Calculated properties

## cubic Mg4Cr3O13 in P-43m
r2SCAN+U results
atomic volume: 27 Å³/atom

## orthorhombic RbNi4O8 in Cmcm
r2SCAN+rVV10 results
remark: the magnetic order is undecided
net spin moment: 0.1 μB per atom

## KFeNiAs2 in Pmma
DFT (r2SCAN) results
maximum on-site magnetic moment: 2.96 μB
net magnetization: 0.00 T
absolute spin polarisation at the Fermi level: 0.0 %
ferromagnetic stabilization energy relative to the lowest competing magnetic order: -327 meV per magnetic atom

## tetragonal Lu3O4Cl in P4/mmm
hybrid DFT (HSE06) results
calculated band gap Eg: 2.4 eV

## åkermanite (dicalcium magnesium disilicate)
hybrid DFT (HSE06) results
net spin moment: 0.0 μB per atom

## tetragonal Mn2Zn2N in I4/mmm
DFT (PBE) results
maximum on-site magnetic moment: 2.06 μB
net magnetization: 0.00 T
absolute spin polarisation at the Fermi level: 0.0 %
ferromagnetic stabilization energy relative to the lowest competing magnetic order: -106 meV per magnetic atom

## monoclinic CaLa2TiO6 in P2_1/c
DFT (r2SCAN) results
calculated density: 5.65 g/cm3
formation energy with respect to competing phases: 6 meV atom⁻¹
cohesive energy: 6.75 eV per atom

## rhombohedral P4Se3 (tetraphosphorus triselenide) in R3
r2SCAN+rVV10 results
net spin moment: 0.0 μB per atom

## trigonal LuCuS2 in P3m1
DFT (r2SCAN) results
calculated density: 6.48 g/cm3
formation energy with respect to competing phases: -19 meV atom⁻¹
cohesive energy: 5.09 eV per atom

## HoAu4 in Pmm2
DFT (PBE) results
bulk modulus B: 115 GPa

## CrThF6 in P2/c
r2SCAN+rVV10 results
atomic volume: 15 Å³/atom

## anticotunnite sodium sulphide, compare: structure
DFT (LDA) results
LDA equilibrium volume: 19.86 Å³/atom
E_f (LDA): -1.095 eV per atom
experimental value: Na2S (Fm-3m): volume 23.39 Å³/atom (diffraction), formation enthalpy -365 kJ/mol (298 K, thermochemical tables)